{"formula": "HfPtCuZn", "sg": "F-43m", "case": "on the lattice of TaPtCuZn", "xc": "HSE", "frequency of the lowest Γ-point optical mode (negative values denote imaginary frequencies) [cm⁻¹]": 113.6}
{"formula": "Cd7ZnS8", "sg": "P3m1", "xc": "r²SCAN", "frequency of the lowest Γ-point optical mode (negative values denote imaginary frequencies) [cm⁻¹]": 20.65, "average lattice thermal conductivity at 300 K [W/(m·K)]": 7.702, "in-plane (⊥ c) lattice thermal conductivity at 300 K [W/(m·K)]": 8.228, "lattice contribution to the c-axis thermal conductivity at 300 K [W/(m·K)]": 6.651, "isotropic average of the lattice thermal conductivity tensor at 300 K in the absence of isotopic disorder [W/(m·K)]": 7.984}
{"formula": "KTlTeSe4", "sg": "Cm", "case": "(001) in-plane biaxial strain of +2.4%", "xc": "r²SCAN", "frequency of the lowest Γ-point optical mode (negative values denote imaginary frequencies) [cm⁻¹]": 28.56}
{"formula": "K2CdSnS4", "sg": "I-42m", "case": "6 GPa", "xc": "GGA-PBEsol", "frequency of the lowest Γ-point optical mode (negative values denote imaginary frequencies) [cm⁻¹]": 70.55, "mean high-frequency relative permittivity": 5.947, "orientationally averaged refractive index in the long-wavelength limit": 2.439, "Δn (ne − no)": 0.318}
{"formula": "CS2", "sg": "Cmce", "case": "at 6 GPa", "xc": "DFT-LDA", "frequency of the lowest Γ-point optical mode (negative values denote imaginary frequencies) [cm⁻¹]": 95.38}
{"formula": "Al3PAsSb", "sg": "Cm", "case": "+2.25% shear strain between [010] and [001]", "xc": "GGA-PBEsol", "frequency of the lowest Γ-point optical mode (negative values denote imaginary frequencies) [cm⁻¹]": 46.34}
{"formula": "WSnO4", "sg": "Pnna", "case": "(100) in-plane biaxial strain of +0.75%", "xc": "PET-OMAD-S (machine-learned potential)", "frequency of the lowest Γ-point optical mode (negative values denote imaginary frequencies) [cm⁻¹]": -29.36}
{"formula": "Ti10CdIn", "sg": "C2/m", "case": "under uniaxial strain of -1% in the [100] direction", "xc": "GGA-PBEsol", "frequency of the lowest Γ-point optical mode (negative values denote imaginary frequencies) [cm⁻¹]": 77.11}
{"formula": "BaAs2Bi", "sg": "C2/m", "xc": "DFT-LDA", "frequency of the lowest Γ-point optical mode (negative values denote imaginary frequencies) [cm⁻¹]": 26.35}
{"formula": "CuNbO3", "sg": "C2/m", "case": "(001) in-plane biaxial strain of -2%", "xc": "HSE", "frequency of the lowest Γ-point optical mode (negative values denote imaginary frequencies) [cm⁻¹]": 43.88}
{"formula": "Au3Ag4", "sg": "Immm", "case": "+3.6% [010] uniaxial strain, lateral dimensions fixed", "xc": "r²SCAN", "frequency of the lowest Γ-point optical mode (negative values denote imaginary frequencies) [cm⁻¹]": 28.66}
{"formula": "TaPtAl", "sg": "F-43m", "xc": "PET-OMat-S (machine-learned potential)", "frequency of the lowest Γ-point optical mode (negative values denote imaginary frequencies) [cm⁻¹]": 179.7}
{"formula": "PdFeOTe", "sg": "P4/nmm", "case": "1.5 GPa", "xc": "GGA-PBEsol", "frequency of the lowest Γ-point optical mode (negative values denote imaginary frequencies) [cm⁻¹]": 34.05}
{"formula": "Ti6Si2C", "sg": "P4/mmm", "xc": "HSE", "frequency of the lowest Γ-point optical mode (negative values denote imaginary frequencies) [cm⁻¹]": 140.8}
{"formula": "AgCuAl2", "sg": "P63mc", "xc": "HSE", "frequency of the lowest Γ-point optical mode (negative values denote imaginary frequencies) [cm⁻¹]": 20.22}
{"formula": "chalcopyrite CuAlSe2", "sg": "I-42d", "case": "+2% biaxial strain in the (100) plane, other dimensions held", "xc": "r²SCAN", "frequency of the lowest Γ-point optical mode (negative values denote imaginary frequencies) [cm⁻¹]": 66.24}
{"formula": "Hf2SSe3", "sg": "P-1", "case": "constrained to the Ti2SSe3 lattice", "xc": "r2SCAN+rVV10", "frequency of the lowest Γ-point optical mode (negative values denote imaginary frequencies) [cm⁻¹]": 62.08}
{"formula": "chalcopyrite zinc tin phosphide", "xc": "GGA-PBEsol", "frequency of the lowest Γ-point optical mode (negative values denote imaginary frequencies) [cm⁻¹]": 80.18, "average lattice thermal conductivity at 300 K [W/(m·K)]": 38.90, "in-plane (⊥ c) lattice thermal conductivity at 300 K [W/(m·K)]": 37.94, "lattice contribution to the c-axis thermal conductivity at 300 K [W/(m·K)]": 40.81, "isotropic average of the lattice thermal conductivity tensor at 300 K in the absence of isotopic disorder [W/(m·K)]": 44.87, "experiment": "thermal conductivity = 4.2 W/(m K) (polycrystal, 300 K, flash thermal diffusivity)"}
{"formula": "La3NOS2", "sg": "C2/m", "case": "+1.5% shear deformation between [100] and [010]", "xc": "r²SCAN", "frequency of the lowest Γ-point optical mode (negative values denote imaginary frequencies) [cm⁻¹]": 62.58, "mean high-frequency relative permittivity": 5.587, "orientationally averaged refractive index in the long-wavelength limit": 2.364}
{"formula": "BaSrTe2", "sg": "R-3m", "xc": "GGA-PBEsol", "frequency of the lowest Γ-point optical mode (negative values denote imaginary frequencies) [cm⁻¹]": 80.81, "average lattice thermal conductivity at 300 K [W/(m·K)]": 6.078, "in-plane (⊥ c) lattice thermal conductivity at 300 K [W/(m·K)]": 6.007, "lattice contribution to the c-axis thermal conductivity at 300 K [W/(m·K)]": 6.218, "isotropic average of the lattice thermal conductivity tensor at 300 K in the absence of isotopic disorder [W/(m·K)]": 6.241}
{"formula": "magnesium telluride", "sg": "R-3m", "case": "+2% [11-20] uniaxial strain, lateral dimensions fixed", "xc": "r2SCAN+D3(BJ)", "frequency of the lowest Γ-point optical mode (negative values denote imaginary frequencies) [cm⁻¹]": 62.29}
{"formula": "Ni2CuIn", "sg": "I4/mmm", "xc": "GGA-PBEsol", "frequency of the lowest Γ-point optical mode (negative values denote imaginary frequencies) [cm⁻¹]": 148.6, "phonon contribution to the basal-plane electrical resistivity at 300 K [μΩ·cm]": 6.164, "phonon-limited resistivity along the c axis at 300 K [μΩ·cm]": 2.851, "electron-phonon coupling strength λ": 0.128, "electronic mean free path at T = 300 K [nm]": 23.10}
{"formula": "SrZnPt2Sn", "sg": "I-4m2", "xc": "PET-MAD-S 1.6 (machine-learned potential)", "frequency of the lowest Γ-point optical mode (negative values denote imaginary frequencies) [cm⁻¹]": 81.92}
{"formula": "Ni3Zn", "sg": "Pm-3m", "case": "constrained to the Ni3Al lattice", "xc": "GGA-PBEsol", "frequency of the lowest Γ-point optical mode (negative values denote imaginary frequencies) [cm⁻¹]": 188.2}
{"formula": "Nb3CoMo4", "sg": "P4/mmm", "xc": "GGA-PBEsol", "frequency of the lowest Γ-point optical mode (negative values denote imaginary frequencies) [cm⁻¹]": 64.74}
{"formula": "NiSi2P3", "sg": "Imm2", "case": "under uniaxial strain of +3% in the [100] direction", "xc": "GGA-PBEsol", "frequency of the lowest Γ-point optical mode (negative values denote imaginary frequencies) [cm⁻¹]": 128.8}
{"formula": "TiRuAl2", "sg": "P-6m2", "xc": "DFT-LDA", "frequency of the lowest Γ-point optical mode (negative values denote imaginary frequencies) [cm⁻¹]": 139.2}
{"formula": "cinnabar-type cadmium telluride", "xc": "PET-MAD-S 1.6+D3(BJ) (machine-learned potential)", "frequency of the lowest Γ-point optical mode (negative values denote imaginary frequencies) [cm⁻¹]": 23.57}
{"formula": "Ga3Al2N4P", "sg": "Cm", "case": "+2% biaxial strain in the (010) plane, other dimensions held", "xc": "r²SCAN", "frequency of the lowest Γ-point optical mode (negative values denote imaginary frequencies) [cm⁻¹]": 115.2}
{"formula": "InAlSe3", "sg": "C2/m", "xc": "SevenNet-l3i5+D3(BJ) (machine-learned potential)", "frequency of the lowest Γ-point optical mode (negative values denote imaginary frequencies) [cm⁻¹]": 34.99}
{"formula": "TiGaSi", "sg": "Cmcm", "case": "+1.6% [010] uniaxial strain, lateral dimensions fixed", "xc": "GGA-PBEsol", "frequency of the lowest Γ-point optical mode (negative values denote imaginary frequencies) [cm⁻¹]": 103.9}
{"formula": "Li2HgBr4", "sg": "P-42m", "xc": "PBEsol+U+D3(BJ)-ATM", "frequency of the lowest Γ-point optical mode (negative values denote imaginary frequencies) [cm⁻¹]": 33.80, "mean high-frequency relative permittivity": 3.949, "orientationally averaged refractive index in the long-wavelength limit": 1.987, "Δn (ne − no)": -0.019}